PbSnSSe (R3m), +0.8% uniaxial strain along [1-100]
functional: r²SCAN
remark: doubtful: the cells may differ in a second way, such as a distortion that only some of them made, so their differences needn't come from the stated change; without LO-TO splitting
highest Γ-point phonon frequency: 231 cm⁻¹

LiHgSeI (R3m, rhombohedral)
functional: PBEsol+D3
atomic volume: 28.8 Å³ per atom

InGa2TeSe2 (P3m1, trigonal), (0001)-plane biaxial strain: +1.2%
functional: rVV10
minimum optical phonon frequency ω_min at the Γ point (imaginary modes negative): 15.99 cm⁻¹

HgMn3STe3 (Amm2, orthorhombic)
functional: PBEsol+DMFT
remark: not the ground state
maximum PM-phase persistent d-shell moment: 4.400 μB
largest instantaneous d-shell magnetic moment: 4.449 μB

PtZrF6 (R-3, rhombohedral)
functional: SevenNet-0 (machine-learned potential)
remark: doubtful: it relaxed to a cell whose proportions differ from the given one's by over 8%
second-order elastic constant C44: 15.00 GPa
Poisson's ratio (Voigt–Reuss–Hill average): 0.279
polycrystalline longitudinal elastic wave velocity vl: 2.564 km s⁻¹
isotropic aggregate VS: 1.420 km s⁻¹
θD^el: 187.1 K

Ba2ZnH6 (P-3m1, trigonal), (0001)-plane biaxial strain: -1.2%
functional: PET-MAD-S 1.6+D3(BJ) (machine-learned potential)
strain energy: 1.388 meV atom⁻¹
half-trace of the in-plane stress tensor (compression negative): -1.448 GPa

GeSiC2 (R3m, rhombohedral), +1% [0001] uniaxial strain
functional: GFN1-xTB (tight binding)
atomic volume: 12.3 Å³ per atom

Sr2CaIn3Bi6 (C2/m, monoclinic), +4.5% [001]/[010] shear strain
functional: HISS+SOC
calculated band gap Eg: 0.00 eV

Ge3Si2C (P3m1, trigonal), (10-10)-plane biaxial strain: +1%
functional: GFN1-xTB (tight binding)
density of states N(E) averaged over approximately EF ± 0.2 eV: 0.134 states/eV per atom
strain energy: 1.199 meV atom⁻¹
half-trace of the in-plane stress tensor (compression negative): 1.030 GPa

CsAgAlF6 (C2), on the lattice of RbAgAlF6
functional: PBEsol
remark: without LO-TO splitting
highest Γ-point phonon frequency: 616 cm⁻¹

YPt2Zn3 (Cmmm)
functional: WC
density of states N(E) averaged over approximately EF ± 0.4 eV: 0.457 states/eV per atom

HfZrS4 (P2/m), -2.4% biaxial strain in the (001) plane
functional: rev-vdW-DF2
atomic volume: 21.4 Å³ per atom

LaPtZn (P63/mmc, hexagonal)
functional: SevenNet-l3i5 (machine-learned potential)
remark: doubtful: it relaxed to a cell whose proportions differ from the given one's by over 8%
formation energy per atom: -0.91 eV atom⁻¹

infinite-layer CaCuO2, -2% [100] uniaxial strain
functional: HSE06
calculated band gap Eg: 0.00 eV
experiment: unstrained CaCuO2 (P4/mmm): band gap 1.5 eV

NaKAuP (Ama2, orthorhombic)
functional: LDA
direction-averaged hole mass mh (harmonic mean): 0.662 mₑ

SrAuSb (P-6m2, hexagonal)
functional: r²SCAN
minimum optical phonon frequency ω_min at the Γ point (imaginary modes negative): 30.31 cm⁻¹

W2Ru2CN (Pm)
functional: r²SCAN
density of states N(E) averaged over approximately EF ± 0.2 eV: 0.459 states/eV per atom
orientationally averaged unscreened plasma frequency: 3.025 eV
(ρλ)_avg over directions: 18.86 10⁻¹⁶ Ω m²

Ba2ZrTiO6 (Fm-3m, cubic)
functional: PBEsol
remark: without LO-TO splitting
highest Γ-point phonon frequency: 780 cm⁻¹

Mo3S3Se2Te (P3m1, trigonal), +0.8% [1-100] uniaxial strain
functional: BEEF-vdW
strain energy: 0.598 meV atom⁻¹
tension-positive uniaxial stress: 1.195 GPa

Rb4HI3 (Cmmm)
functional: MACE-MPA-0 (machine-learned potential)
atomic volume: 45.0 Å³ per atom

CuInSe2 (P3m1, trigonal)
functional: PET-OMat-S (machine-learned potential)
second-order elastic constant C44: 12.95 GPa
Poisson's ratio (Voigt–Reuss–Hill average): 0.337
polycrystalline longitudinal elastic wave velocity vl: 3.681 km s⁻¹
isotropic aggregate VS: 1.827 km s⁻¹
θD^el: 207.7 K
experiment: CuInSe2 (I-42d): Poisson's ratio 0.35 (polycrystal, 295 K, from pulse-echo speeds of sound), longitudinal speed of sound 4.143 km/s (polycrystal, 295 K, ultrasonic pulse-echo); CuInSe2 (chalcopyrite, I-42d): Debye temperature 221.9 K; CuInSe2 (diamond-like, I-42d): transverse speed of sound 2.1 km/s (literature experiment)

Sn3Si5 (P-43m, cubic)
functional: HSE06
calculated Eg (direct): 1.121 eV
direction-averaged hole mass mh (harmonic mean): 0.163 mₑ
G_VRH: 47.68 GPa
Young's modulus E in the Hill approximation: 117.1 GPa
second-order elastic constant C11: 119.1 GPa
second-order elastic constant C12: 48.19 GPa

In2CuGa3O6 (C2/m, monoclinic)
functional: HSE06
density of states N(E) averaged over approximately EF ± 0.4 eV: 0.161 states/eV per atom
energy of mixing ΔE_mix (reference states: CuGaO2 and InGaO2, both in space group R-3m): 112.6 meV atom⁻¹

HgBe4S5 (I-4m2, tetragonal), -1% [110] uniaxial strain
functional: r²SCAN
mean strain normal to the load axis: 0.308 %